Computed values

Task: estimate the PBE result for AlB2-type B2Ta.
Answer: volume 9.2 Å³ per atom
When it is measured, the volume is 8.98 Å³/atom (diffraction).

Task: estimate the PBEsol result for zinc-blende AlP (F-43m) (-1.6% biaxial strain in the (110) plane).
Answer: volume 20.0 Å³ per atom

Task: estimate the GFN1-xTB (tight binding) result for GeSi3 (P-4m2).
Answer: volume 22.6 Å³ per atom

Q: What does PBEsol give for GaSb-I?
A: The volume is 28.6 Å³ per atom.

Task: estimate the PET-MAD-S 1.6+D3(BJ) (machine-learned potential) result for Al2BP3 (P3m1).
Answer: volume 17.4 Å³ per atom

Task: estimate the r2SCAN+rVV10 result for rock salt ClK.
Answer: volume 30.3 Å³ per atom
Measurements on it find a volume of 30.94 Å³/atom (diffraction).

Q: What does PET-OMat-S (machine-learned potential) give for BeS2Sn (P-4m2)?
A: The volume is 21.8 Å³ per atom.

Q: What does GFN1-xTB (tight binding) give for SnSi5 (I-4m2) (remark: doubtful: it relaxed to a cell whose proportions differ from the given one's by over 8%)?
A: The volume is 17.5 Å³ per atom.